compound  symmetry  functional  result  observed
SnBr2  Pnma  rev-vdW-DF2  density 5.061 g/cm³; mean distance to the nearest neighbour 2.875 Å; lattice constant a 8.215 Å; lattice constant b 4.544 Å; lattice constant c 9.794 Å; mean distance from the Br site to its first shell of neighbours 3.003 Å  density 4.92 g/cm³, a = 8.394, b = 4.237, c = 10.525 Å (X-ray powder diffraction, on the paper's own axes)
cubic Laves phase LaAl2  Fd-3m  GGA-PBEsol  density 4.892 g/cm³; mean distance to the nearest neighbour 3.014 Å; lattice constant a 8.060 Å; mean distance from the La site to its 16 nearest neighbours 3.379 Å  density 4.74 g/cm³ (X-ray density), a = 8.18 Å (C15 (Cu2Mg type), diffraction)
trigonal Ag9InGeBi  P3m1  GGA-PBE  density 9.743 g/cm³; mean distance to the nearest neighbour 2.945 Å; lattice constant a 6.050 Å; lattice constant c 7.351 Å; mean distance from the Ge site to its 12 nearest neighbours 2.981 Å  -
LiLaSn2O6  I-42m  GGA-PBEsol  density 6.296 g/cm³; mean distance to the nearest neighbour 2.128 Å; lattice constant a 5.574 Å; lattice constant c 8.137 Å; mean distance from the Li site to its 20 nearest neighbours 3.083 Å  -